## Ti₃WCo₂Ge₃ (Amm2, orthorhombic)
PBEsol results
average DOS within approximately ±0.2 eV of the Fermi level: 0.617 states/eV per atom

## La₂Ni₃ (Cmce, orthorhombic), +2% uniaxial strain along [001], other dimensions held
LDA results
average DOS within approximately ±0.2 eV of the Fermi level: 0.847 states/eV per atom
energy relative to the unstrained structure: 2.802 meV per atom
uniaxial stress σ (positive in tension): 2.404 GPa

## Zr₃Al₄ (Immm, orthorhombic)
PBEsol results
average DOS within approximately ±0.2 eV of the Fermi level: 0.426 states/eV per atom

## BaIr₂BAs (I4mm, tetragonal), +5.4% shear strain between [110] and [001]
r²SCAN+rVV10 results
average DOS within approximately ±0.2 eV of the Fermi level: 0.273 states/eV per atom

## L10 AuCu, -3% biaxial strain in the (100) plane
LDA results
average DOS within approximately ±0.2 eV of the Fermi level: 0.277 states/eV per atom
avg. Fermi velocity vF: 11.37 10⁵ m/s

## RuFe₂ZnC (P4/mmm, tetragonal)
LDA+SOC results
average DOS within approximately ±0.2 eV of the Fermi level: 0.847 states/eV per atom
maximum site-projected spin moment: 1.636 μB
maximum absolute local orbital moment: 0.048 μB

## Ni₃Ag₃Ga₂ (Pmmm, orthorhombic)
SOGGA11 results
average DOS within approximately ±0.2 eV of the Fermi level: 0.465 states/eV per atom

## Ni₃Co (P6₃/mmc, hexagonal)
r2SCAN results
average DOS within approximately ±0.2 eV of the Fermi level: 1.270 states/eV per atom
spin polarization ratio near the Fermi energy: -78.77 %
maximum site-projected spin moment: 2.075 μB
expt.: Ni3Co (alloy, Fm-3m): ordered moment 1.9 μB (for Co, neutron diffuse scattering)